{"compound": "L12 scandium trialuminide", "method": "r2SCAN+rVV10", "cohesive energy [eV per atom]": 4.35}
{"compound": "CdI2-type GeI2", "space_group": "P-3m1", "system": "on the r2SCAN+rVV10 structure", "method": "PBE0", "computed band gap [eV]": 3.2, "observed": "band gap = 2.59 eV (optical measurement)"}
{"compound": "alpha-bismuth triborate", "method": "LAK", "bulk modulus [GPa]": 56, "observed": "bulk modulus = 38 GPa (high-pressure powder XRD)"}
{"compound": "monoclinic cerium phosphate", "method": "GGA-PBEsol", "elastic constant C33 [GPa]": 180, "elastic constant C44 [GPa]": 49.3, "elastic constant C66 [GPa]": 44.8}
{"compound": "skutterudite Ru₄LaP₁₂", "method": "vdW-DF-cx", "elastic constant C33 [GPa]": 311, "elastic constant C44 [GPa]": 105, "elastic constant C66 [GPa]": 105}
{"compound": "cubic cobalt(II) oxide", "space_group": "Fm3̄m", "method": "r2SCAN meta-GGA", "volume [Å³ per atom]": 9, "observed": "volume = 9.68 Å³/atom (diffraction)"}
{"compound": "rutile iron(II) fluoride", "method": "vdW-DF-cx", "bulk modulus [GPa]": 103, "observed": "bulk modulus = 100 GPa (rutile, single crystal, 298 K, isothermal, K' fixed at 4.65, X-ray diffraction compression)"}
{"compound": "Bi₁₂GeO₂₀", "space_group": "I23", "method": "r2SCANh", "energy of formation [eV per atom]": -1.3}
{"compound": "Re₂P", "space_group": "Pnma", "method": "r2SCAN+D4", "isotropic shear modulus [GPa]": 200, "isotropic Young's modulus [GPa]": 498, "isotropic Poisson's ratio": 0.243, "elastic constant C11 [GPa]": 686, "elastic constant C12 [GPa]": 219, "elastic constant C13 [GPa]": 208}
{"compound": "Nb2CAs MAX phase", "space_group": "P63/mmc", "method": "r2SCANh", "volume [Å³ per atom]": 14}
{"compound": "cubic barium titanate", "space_group": "Pm3̄m", "method": "GGA-PBE", "volume [Å³ per atom]": 13, "observed": "volume = 13.14 Å³/atom (298 K, diffraction)"}
{"compound": "rock-salt BaSe", "space_group": "Fm-3m", "method": "r2SCAN0", "volume [Å³ per atom]": 37, "observed": "volume = 35.94 Å³/atom (diffraction)"}
{"compound": "Na₂Ti₃O₇ (sodium trititanate)", "space_group": "P2₁/m", "method": "optB88-vdW", "lattice constant a [Å]": 8.574, "lattice constant b [Å]": 3.800, "lattice constant c [Å]": 9.173, "cell angle β [degrees]": 101.80}
{"compound": "inverse spinel nickel ferrite", "space_group": "Imma", "method": "BLYP", "energy of formation [eV per atom]": -1.3, "observed": "NiFe2O4 (Fd-3m): formation enthalpy = -1081.1 kJ/mol"}
{"compound": "beta-cadmium tellurite", "method": "revTPSS", "volume [Å³ per atom]": 15, "observed": "volume = 14.95 Å³/atom (293 K, diffraction)"}
{"compound": "PrB₆ (praseodymium hexaboride)", "space_group": "Pm3̄m", "method": "rVV10", "energy of formation [eV per atom]": -0.5}
{"compound": "SbAs", "space_group": "R3m", "method": "HSE06+D3", "volume [Å³ per atom]": 24, "observed": "SbAs (R-3m): volume = 25.35 Å³/atom (diffraction)"}
{"compound": "NiYSi₃", "space_group": "Cmmm", "method": "HSEsol", "Debye temperature [K]": 599, "observed": "Debye temperature = 466 K (orthorhombic Cmmm, single crystal, calorimetric, thermal relaxation calorimetry)"}
{"compound": "V₅Ge₃", "space_group": "I4/mcm", "method": "r2SCAN meta-GGA", "spin moment of V [μB]": 1.10}
{"compound": "high-temperature germanium disulfide", "method": "r2SCAN meta-GGA", "volume [Å³ per atom]": 28, "observed": "volume = 25.78 Å³/atom (diffraction)"}
{"compound": "hexagonal rhenium diboride", "method": "HSE06 hybrid DFT", "volume [Å³ per atom]": 9, "observed": "volume = 9.08 Å³/atom (diffraction)"}
{"compound": "half-Heusler BiPdLa", "method": "LAK", "volume [Å³ per atom]": 30}
{"compound": "orthorhombic palladium diselenide", "method": "optB86b-vdW", "volume [Å³ per atom]": 20, "observed": "volume = 21.20 Å³/atom (diffraction)"}
{"compound": "cubic yttrium oxide", "system": "with r2SCAN cell and atomic positions", "method": "HISS", "computed least direct gap [eV]": 6.46, "observed": "band gap = 5.6 eV (cubic)"}